DFT results

aluminium nitride in R3m / r²SCAN (remark: without LO-TO splitting) / top optical phonon 873 cm-1; vs expt.: AlN (F-43m): highest zone-centre phonon 646 cm⁻¹ (film, infrared spectroscopic ellipsometry)